First-principles data

1. ZrSiC2 in R3m, #160, P-for-C substitution (3-fold site), 1 in 14: PBEsol unit-cell parameter a 3.322 Å, lattice parameter c 17.10 Å, ⟨d_NN⟩ (dopant site, 3-fold coordination) 2.331 Å, volume change per atom 3.503 %
2. Sn2Ge5Si in P3m1, P substituting for Sn (next to 1 Ge and 3 Si), 1 in 8: PBE unit-cell parameter a 4.192 Å, lattice parameter c 13.64 Å, ⟨d_NN⟩ (dopant site, 4-fold coordination) 2.457 Å, volume change per atom -1.811 %
3. Al6As2PSb3 in P31m: PBEsol unit-cell parameter a 7.176 Å, lattice parameter c 6.839 Å
4. WP in P-6m2, #187: PBEsol unit-cell parameter a 3.215 Å, lattice parameter c 3.193 Å, volumetric mass density 12.47 g/cm3, mean nearest-neighbour distance 2.449 Å, shortest interatomic distance 2.449 Å [observed: WP (Pnma): density = 12.4 g/cm³]
5. Ga4Te2SeS in P3m1, #156: PBE+D3(BJ) unit-cell parameter a 3.906 Å, lattice parameter c 16.00 Å
6. zinc-blende InSb: PBE unit-cell parameter a 6.628 Å, volumetric mass density 5.396 g/cm3, mean nearest-neighbour distance 2.870 Å, shortest interatomic distance 2.870 Å [observed: a = 6.479 Å (zincblende), density = 5.78 g/cm³ (cubic)]
7. MgZnO2 in R-3m, Al substituting for Zn, 1 in 8: r2SCAN unit-cell parameter a 3.004 Å, ⟨d_NN⟩ (dopant site, 6-fold coordination) 1.967 Å, volume change per atom 0.770 %
8. rhombohedral K2Sn2O3 in R-3m: PBEsol unit-cell parameter a 6.025 Å, lattice parameter c 14.08 Å, volumetric mass density 4.092 g/cm3, mean nearest-neighbour distance 2.309 Å, average distance from K to its 6 nearest neighbors 2.967 Å [observed: a = 6.001, c = 14.327 Å (single crystal, single-crystal X-ray diffraction), density = 3.98 g/cm³ (rhombohedral)]
9. Ca2Cu6P5 in I4/mmm, #139, Te-for-P substitution (site 1 of 3), 20% Te: r2SCAN unit-cell parameter a 3.946 Å, lattice parameter c 28.04 Å, ⟨d_NN⟩ (dopant site, 5-fold coordination) 2.843 Å, volume change per atom 12.14 %
10. Y2TaNbO8 in C2, #5, Hf-for-Y substitution (site 1 of 2), 1 in 4: PBE unit-cell parameter a 6.975 Å, b-axis length 10.91 Å, lattice parameter c 5.095 Å, ⟨d_NN⟩ (dopant site, 8-fold coordination) 2.237 Å, volume change per atom -3.183 %
11. ordered Hg0.5Zn0.5Te in R3m, #160: PBEsol unit-cell parameter a 4.448 Å, lattice parameter c 21.85 Å
12. Pt3TeSe5 in P31m, Ag substituting for Pt, 1 in 9: rev-vdW-DF2 unit-cell parameter a 6.674 Å, lattice parameter c 5.009 Å, ⟨d_NN⟩ (dopant site, 6-fold coordination) 2.704 Å, volume change per atom 0.352 %
13. Na2Mn2AsSb in P4mm, #99: PBEsol unit-cell parameter a 4.162 Å, lattice parameter c 7.243 Å
14. stannite Cu2CdGeSe4, Co-for-Cu substitution, 1 in 8: PBEsol unit-cell parameter a 5.741 Å, lattice parameter c 11.02 Å, ⟨d_NN⟩ (dopant site, 4-fold coordination) 2.331 Å, volume change per atom -0.014 %
15. ZnSiN2 in R3m: PBEsol unit-cell parameter a 3.059 Å, lattice parameter c 15.49 Å, volumetric mass density 4.822 g/cm3, mean nearest-neighbour distance 1.779 Å, shortest interatomic distance 1.654 Å
16. alpha-cristobalite SiO2, Bi-for-Si substitution, 1 in 8: PBEsol unit-cell parameter a 5.073 Å, lattice parameter c 7.353 Å, ⟨d_NN⟩ (dopant site, 4-fold coordination) 2.098 Å